First-principles data

As1 Mn1 Pt1 (space group P-62m, #189), spins ferromagnetic; r²SCAN; magnetization M: 1.35 Bohr magnetons per atom
Ag3 Co2 Cu1 Sn2 (space group Amm2, #38), -3% uniaxial strain along [100]; GGA-PBEsol; unit-cell edge length a: 4.368 angstrom; b: 5.958 angstrom; lattice constant c: 9.481 angstrom; crystal density: 9.993 g/cc; mean nearest-neighbour distance: 2.667 angstrom; shortest Co–X distance (X in the first shell): 2.629 angstrom
Fe2 O1 Se1 (space group R-3m, #166); LDA (remark: not the ground state); electronic density of states near the Fermi level (within about 0.2 eV): 0.894 states/eV per atom; average v_F: 2.282 10⁵ m/s; spin polarisation in the vicinity of the Fermi level: -51.60 %; maximum site-projected spin moment: 2.734 μ_B
Li2 Nb1 O6 Ta1 (space group Fm-3m, #225), at 7.5 GPa; GGA-PBEsol; computed E_g^dir: 2.018 eV
2H-WSe2 (space group P63/mmc), +2.4% biaxial strain in the (0001) plane; PBE+D3(BJ); strain along the (0001) plane normal: -0.890 %
NbMnP (space group Pnma), -3% uniaxial strain along [010]; GGA-PBE; V/N: 13.1 A^3/atom
cubic BaZrO3 (space group Pm-3m); GW (G0W0 from PBE); computed energy gap: 4.60 eV; vs lab value: band gap 4.74 eV (cubic perovskite, UV-visible transmittance)
HfVO4 (space group Pc), -0.75% biaxial strain in the (010) plane; SevenNet-0 (machine-learned potential); V/N: 10.9 A^3/atom
Cd1 Ge1 In2 O6 (space group P-6m2, #187); r²SCAN; enthalpy of formation: -1.51 eV atom⁻¹
Al1 In1 Sb2 (space group Cm, #8), on the lattice of InGaSb2; GGA-PBE; mean nearest-neighbour distance: 2.861 angstrom; ⟨d⟩ from the Al site to its 5 NNs: 2.902 angstrom
C1 Ge1 Si2 (space group Pm, #6), at 1.5 GPa; PW91; V/N: 15.8 A^3/atom
Li2CoMn3O8 (space group R-3m), +3% uniaxial strain along [11-20]; MACE-MPA-0 (machine-learned potential); total energy per atom referenced to zero strain: 2.320 meV atom⁻¹; longitudinal stress in uniaxial tension (+) or compression (−): 2.886 GPa
Ba2 O6 Ti1 Zr1 (space group P4/mmm, #123); GGA-PBEsol; unit-cell edge length a: 4.095 angstrom; lattice constant c: 8.120 angstrom; crystal density: 6.217 g/cc; mean nearest-neighbour distance: 2.168 angstrom; shortest O–X distance (X in the first shell): 1.934 angstrom; largest O–ligand distance in the first coordination shell: 2.126 angstrom
Al1 Hf2 K1 O6 (space group Amm2, #38); MACE-MPA-0 (machine-learned potential); B_0: 59 GPa
wurtzite indium phosphide (space group P6_3mc, #186); PBE+D3(BJ); Hill shear modulus: 31.00 GPa; E_VRH: 80.09 GPa; stiffness matrix element C11: 108.8 GPa; stiffness matrix element C12: 47.02 GPa; stiffness matrix element C13: 34.38 GPa; vs lab value: InP (F-43m): shear modulus 33 GPa; InP (zincblende, F-43m): Young's modulus 92 GPa (single crystal, 300 K, any direction within (111) plane, derived from measured elastic constants, ultrasound velocity)
Pb2NbTiO6 (space group P4mm); MACE-MPA-0 (machine-learned potential); min. optical phonon freq. at Γ (imag. as negative): 38.45 cm-1